## CsK2ScP2O8 (P-3m1)
HSE12 results
volume: 14.8 Å³/atom
lab value: volume = 14.72 Å³/atom (293 K, diffraction)

## Na2CdGeSe3S (Cm, #8)
r2SCAN results
volume: 23.7 Å³/atom

## HfTiRuZn (I4/mmm, #139)
PBEsol results
volume: 15.8 Å³/atom

## Sc3CoIn2 (P4/mmm, #123)
HISS results
volume: 20.4 Å³/atom

## Ba2NiZnAs2 (P-6m2)
r2SCAN results
volume: 25.4 Å³/atom

## lithium peroxide (LiO) (P42/mnm, #136)
HSE06 results
volume: 9.7 Å³/atom
lab value: LiO (P63/mmc): volume = 8.37 Å³/atom (diffraction)

## indium (In) (I4/mmm, #139), +1% axial strain in the [001] direction
BLYP results
volume: 31.8 Å³/atom
lab value: unstrained In (I4/mmm): volume = 25.49 Å³/atom (diffraction)

## ordered Sn0.125Si0.375Ge0.5 (Pm, #6)
HSE06 results
volume: 23.1 Å³/atom

## W3MoS4O4 (Pm), -1% uniaxial strain along [100]
rVV10 results
volume: 15.0 Å³/atom

## HfZr2Rh6Ga3 (Immm, #71)
r2SCAN results
volume: 15.4 Å³/atom

## La2S2Po (C2/m, #12)
LDA results
volume: 29.6 Å³/atom

## YSeI (Pmmn, #59)
SCAN+rVV10 results
volume: 35.4 Å³/atom